Computed values

BiMn₂Hf₅ in I4/mcm by DFT (PBE) → magnetization M 0.14 μB/atom
orthorhombic antimony trioxide in Pccn, +1% biaxial strain in the (010) plane by HSEsol → calculated minimum direct energy gap 2.960 eV [expt.: Sb2O3 (Pccn): optical gap 3.32 eV (taking the transition as direct, at an unstated temperature, by diffuse reflectance, on a powder)]
ZnCdMg₂O₄ in Pm by AM05 → atomic volume 13.1 Å³/atom
GeSiC₂ in P4̄m2 by DFT (PBE) → total (electronic + ionic) dielectric constant 10.8
ZnZr₂ in I4/mmm by PET-MAD-S 1.6 (machine-learned potential) → atomic volume 20.4 Å³/atom
SnZr2WSe8 in P3m1 by rev-vdW-DF2 → ρ 6.408 g/cm3, avg. NN distance r_NN 2.669 angstrom, unit-cell parameter a 3.695 angstrom, c 24.47 angstrom, avg. NN distance at the Se site (3 neighbors) 2.670 angstrom
CdI2-type hafnium diselenide by rev-vdW-DF2 → calculated energy gap 0.34 eV [expt.: band gap 1.13 eV (1T octahedral layered)]
RuTa₂N₃ in P6̄2m by MACE-MPA-0 (machine-learned potential) → atomic volume 11.1 Å³/atom
SrCaF₂I₂ in R3̄m by PET-MAD-S 1.6+D3(BJ) (machine-learned potential) → C44 2.92 GPa, ν (Hill average) 0.311
NbW₃Ta₂C₆ in Cm by r2SCAN meta-GGA → calculated energy gap 0.00 eV
cubic Laves phase Pd₂Ca by r2SCAN meta-GGA → unit-cell parameter a 7.680 angstrom, ρ 7.417 g/cm3, avg. NN distance r_NN 2.872 angstrom [expt.: a = 7.665 Å (C15 Cu2Mg type)]
MgCdZn2S4 in Pm by DFT (PBE) → shortest Cd–neighbor distance in the first coordination shell 2.545 angstrom, maximum first-shell bond length around cadmium 2.556 angstrom